DFT results

| Crystal | Space group | Case | Theory | Remark | Result | observed |
|---|---|---|---|---|---|---|
| Nb₄CN₂(100) | I4/mmm, no. 139 | 6.6 Å thick layer | PBE | - | work function 3.44 eV | - |
| H4FeO2Cl2 | C2/m | N substituting for O, 12.5% N | PBE | - | a-axis length 7.957 Å; unit-cell parameter b 8.527 Å; unit-cell parameter c 3.625 Å; average distance from the dopant site to its 2 nearest neighbors 1.020 Å; relative change in volume per atom -0.526 % | - |
| Ga₆Te₃Se₂S | - | nanosheet | HSE06@PBE | - | calculated E_gap 1.87 eV | - |
| 2H-LiNbS₂ | - | V_Nb⁰ center, vs. pure elements, 32 atoms/cell | PET-OMat-S (machine-learned potential) | - | defect formation enthalpy ΔHf 4.57 eV | - |
| Y2PtPdBi2 | R3m | - | PBEsol | - | bulk modulus B0 95 GPa | - |
| W₂MoS₆O₃ | Cmmm, no. 65 | - | PET-OMAD-S (machine-learned potential) | - | bulk modulus B0 100 GPa | - |
| WSSe | P3m1, no. 156 | nanosheet, 1-layer-thick film | vdW-DF-cx | doubtful | CBM depth below vacuum 4.04 eV | - |
| WIr₃O₈ | Cmmm, no. 65 | Hᵢ⁰ center, 24-atom simulation cell | PBE | - | density of states within about 0.4 eV of the Fermi energy 0.398 states/eV per atom | - |
| In2Ga2AlAs5 | Cm | (010) surface, 8.2 Å film | SCAN | - | CBM depth below vacuum 3.97 eV | - |
| TiO | - | film, in (11-20) orientation,, ca. 8 Å thick, outermost titanium exchanged for tin | rVV10 | - | calculated E_gap 0.00 eV | - |
| HfZr | P-6m2, no. 187 | V_Hf⁰ center, 36-atom simulation cell | optB88-vdW | - | density of states within about 0.4 eV of the Fermi energy 1.040 states/eV per atom | - |
| ZrTiO₄ | Pnc2, no. 30 | Zr_Ti⁰ center, 24-atom simulation cell | LDA | - | calculated widest band gap in the vicinity of the Fermi level 3.148 eV; calculated HOMO-LUMO energy gap ΔEHL 3.148 eV | undoped ZrTiO4 (alloy, Pbcn): band gap 3.65 eV (diffuse reflectance at room temperature) |
| rhombohedral Sb(11-20) | - | 8.8 Å thick layer | PBE | - | work function 4.26 eV | Sb (R-3m): work function 4.63 eV (clean surface in vacuum) |
| NiCuAl₃(11-20) | P3m1, no. 156 | 6.1 Å thick layer | PBEsol | - | surface energy σ 1.57 J m⁻² | - |
| WC-type NbN(11-20) | - | 14.8 Å thick layer | LDA | doubtful: it includes the strain energy of another functional's geometry | surface energy σ 3.48 J m⁻² | - |
| 2H-MoSSe | P6₃mc, no. 186 | - | r2SCAN | - | calculated widest band gap in the vicinity of the Fermi level 0.918 eV; calculated HOMO-LUMO energy gap ΔEHL 0.918 eV | MoSSe (P3m1): band gap 1.96 eV (film, 1 layer, 13 K, scanning tunnelling spectroscopy) |
| In4AlP5 | R3m | (11-20) surface, 4.1 Å film | PBE | - | ionization potential (IP) 5.55 eV | - |
| HfSiO₄(001) | P2₁/c, no. 14 | 10.0 Å thick layer | HSE06@PBE | - | CBM depth below vacuum 2.10 eV | - |
| MnZnBr₄ | P2/m, no. 10 | nanosheet, 2-layer stack | rev-vdW-DF2 | - | calculated E_gap 1.31 eV | - |
| CuPt-ordered Ga₂AsSb | R3m, no. 160 | Ge_As center, 1 in every 7 substituted | PET-OMAD-S (machine-learned potential) | - | substitution energy 0.72 eV | - |
| SiGe | Pmma, no. 51 | V_Ge⁰ center, 32-atom simulation cell | PBEsol | - | mean radial displacement of the defect's first coordination shell (positive outward) -0.355 Å; maximum change in position of a host atom 0.475 Å | - |
| alpha-cristobalite SiO2 | P41212 | (001) surface, 5.3 Å film | r2SCAN | - | ionization potential (IP) 8.26 eV | SiO2 (amorphous): ionisation energy 9.4 eV |
| In₃P₂As | Imm2, no. 44 | - | LDA | - | bulk modulus B0 67 GPa | - |
| Ta₂O₅(010) | Pmmn, no. 59 | 19.5 Å thick layer | PBE0@PBE | - | calculated smallest valence-to-conduction band gap at the same k-point 4.542 eV | bulk Ta2O5 (Amm2): band gap 4.0 eV (powder, diffuse reflectance) |
| MoGeSi(110) | I4mm, no. 107 | 11.5 Å thick layer | PBEsol+SOC | - | density of states within about 0.2 eV of the Fermi energy 0.536 states/eV per atom | - |
| Pb₂TiSnO₆ | P4mm, no. 99 | - | MACE-MPA-0 (machine-learned potential) | - | V/N 13.6 Å^3/atom | - |
| CoNiTiSnO₆ | R3, no. 146 | - | MACE-MPA-0 (machine-learned potential) | - | single-crystal elastic constant C44 69.74 GPa; frequency of the highest optical mode at Γ in the computed cell 655.8 cm-1; alloy formation enthalpy from the R3 parent compounds Ni₂TiSnO₆ and Co₂TiSnO₆ 4.771 meV/atom | - |
| VNbO₄(100) | I-4m2, no. 119 | 7.7 Å thick layer | PBEsol | - | density of states within about 0.2 eV of the Fermi energy 0.524 states/eV per atom; spin polarization near the Fermi level 86.52 %; maximum atom-resolved spin moment 1.733 μB | - |
| Li₂AgP | P6₃/mmc, no. 194 | Cd_Li center, with 6.25% cadmium | r2SCAN | - | a-axis length 4.347 Å; unit-cell parameter c 7.681 Å; average distance from the dopant site to its 11 nearest neighbors 2.910 Å; relative change in volume per atom 1.688 % | - |
| HfTiN₂ | P4/mmm, no. 123 | Ti_Hf⁰ center, 32-atom simulation cell | PBE | - | mean radial displacement of the defect's first coordination shell (positive outward) -0.022 Å; maximum change in position of a host atom 0.050 Å | - |
| In₃Ga₅Se₈ | Cm, no. 8 | - | PBE+D3 | doubtful: it includes the strain energy of another functional's geometry | formation energy -0.59 eV/atom | - |
| In₂Ga₅P₇ | Imm2, no. 44 | Hf_In center, 1 in every 4 substituted | PBEsol | - | substitution energy 0.16 eV | - |